First-principles data

- (010)-oriented orthorhombic Cu3Ba2O5 surface [Immm], 3.9-Å-thick slab: r2SCAN surface energy γ 0.68 J m⁻²
- (0001)-oriented hexagonal CmCl3 surface [P63/m], 4.1-Å-thick slab: HSE06 calculated band gap 6.14 eV
- (11-20)-oriented rhombohedral CuNiSr2 surface [R3m], 4.2-Å-thick slab: PBEsol density of states within about 0.2 eV of the Fermi energy 0.788 states/eV per atom
- AuAg [P-6m2]: LDA (remark: doubtful: it includes the strain energy of another functional's geometry) E_form -0.02 eV/atom; vs measured: Ag0.5Au0.5 (alloy, Fm-3m): formation enthalpy -0.0412 eV/atom (solid solution)
- (100)-oriented tetragonal NbSiSb surface [P4/nmm], 9.1-Å-thick slab: TASK E_vac − EF 3.99 eV
- orthorhombic AgPt2Y5 [Fmmm], Ir_Pt, substitution level 1/8: PBEsol density of states within about 0.4 eV of the Fermi energy 1.010 states/eV per atom
- orthorhombic Au5Rb7O2 [Immm], F_O, substitution level 1/4: LDA (remark: doubtful: it includes the strain energy of another functional's geometry) energy of substitution -0.61 eV
- monoclinic Sc2TeSeCl2 [C2/c]: CAM-B3LYP (remark: doubtful: it includes the strain energy of another functional's geometry) mixing energy relative to ScSeCl and ScTeCl in the Pmmn structure 8.930 meV per atom
- orthorhombic SnPt2La5 [Fmmm], Sr_La (3-fold site), substitution level 1/20: r2SCAN lattice constant a 11.73 Å, lattice parameter b 11.67 Å, lattice constant c 14.04 Å, doped-site bond distance d_avg, averaged over the 3 nearest neighbours 3.239 Å, volumetric strain based on volume per atom 0.499 %
- GaSe2, I_Se (2-fold site) in a sheet, substitution level 1/48: vdW-DF2 net spin magnetic moment per cell 1 μ_B, largest local magnetic moment (spin contribution) 0.182 μ_B
- Au3Zn [R-3m], Pt substituting for Au (next to 9 Au and 3 Zn), 3.7% Pt: r2SCAN lattice constant c 26.78 Å, doped-site bond distance d_avg, averaged over the 12 nearest neighbours 2.855 Å, volumetric strain based on volume per atom -0.329 %
- Cu2SnP2 [P-3m1], (11-20) surface, 7.6 Å film: r2SCAN calculated band gap 0.00 eV
- rhombohedral strontium iodide (SrI2) [R-3m]: LDA electron band mass 0.59 mₑ
- La3ZnO6 [Cmc21], Ga substituting for Zn, 1 in 4: mBEEF density of states within about 0.4 eV of the Fermi energy 0.799 states/eV per atom
- rock-salt cadmium sulphide, Ti_Cd, substitution level 1/27: r2SCAN+rVV10 (remark: doubtful: it includes the strain energy of another functional's geometry) energy of substitution -1.38 eV
- trigonal Bi2Sb4S2Te7 [P3m1], Se_Te (site 5 of 7), substitution level 1/21: LDA calculated ε(lowest unoccupied) − ε(highest occupied) 0.111 eV
- (110)-oriented L10 NiFe surface, 8.7-Å-thick slab: LDA (remark: doubtful: it includes the strain energy of another functional's geometry) surface energy γ 3.01 J m⁻²
- monoclinic Sn5PbTe6 [C2/m], Sb_Te (site 1 of 2), substitution level 1/18: r2SCAN (remark: doubtful: the cells may differ in a second way, such as a distortion that only some of them made, so their differences needn't come from the stated change) lattice constant a 7.945 Å, lattice parameter b 13.51 Å, lattice constant c 7.854 Å, volumetric strain based on volume per atom 0.215 %
- orthorhombic copper metasilicate (CuSiO3) [Pmma], vanadium-on-Si substitution, substitution level 1/8: HSE06 (remark: not the ground state; doubtful) calculated widest DOS gap near the Fermi level EF 2.471 eV; vs measured: undoped CuSiO3 (dehydrated dioptase, R-3): band gap 3.52 eV (powder, 300 K, UV-VIS reflectance)
- triclinic barium cadmium pyrophosphate (BaCdP2O7) [P-1], Lu_Ba, substitution level 1/4: HSE06 calculated widest DOS gap near the Fermi level EF 5.092 eV, calculated ε(lowest unoccupied) − ε(highest occupied) 0.000 eV
- tetragonal NbSc2Si2 [P4/mbm], Hf_Sc, substitution level 1/12: TM density of states within about 0.4 eV of the Fermi energy 0.779 states/eV per atom
- LiNbO3-type ULiO3: PBEsol calculated widest DOS gap near the Fermi level EF 2.426 eV, calculated ε(lowest unoccupied) − ε(highest occupied) 0.271 eV
- epsilon-dititanium nitride: vdW-DF-cx calculated band gap 0.00 eV
- Ti2TaBi [P4/mmm]: SCAN+rVV10 (remark: doubtful: it includes the strain energy of another functional's geometry) E_form -0.18 eV/atom
- Y2S3 [Pnma], (010) surface, 5.7 Å film: r2SCAN+D3(BJ) surface energy γ 1.09 J m⁻²
- (110)-oriented cubic InCuPdTi surface [F-43m], 11.1-Å-thick slab: TASK E_vac − EF 4.07 eV
- (10-10)-oriented hexagonal GaScO3 surface [P63/mmc], 8.6-Å-thick slab: PBEsol calculated direct band gap 1.978 eV
- Fe13SnGe2 [P4/mmm]: PET-OMat-S (machine-learned potential) E_form -0.02 eV/atom
- trigonal PtPdCa2O6 [P312]: LAK E_form -1.77 eV/atom
- stannite Cu2ZnGeSe4 [I-42m], Nb substituting for Cu, 1 in 8: r2SCAN lattice constant a 5.634 Å, lattice constant c 11.36 Å, doped-site bond distance d_avg, averaged over the 4 nearest neighbours 2.473 Å, volumetric strain based on volume per atom 3.566 %
- (100)-oriented tetragonal In2BSb3 surface [I-4m2], 8.5-Å-thick slab: GAM density of states within about 0.2 eV of the Fermi energy 0.176 states/eV per atom
- monoclinic ordered MoS0.5Se0.5Te [C2/m], sheet, 1 monolayer: r2SCAN+D3(BJ) (remark: doubtful) VBM depth below vacuum 5.87 eV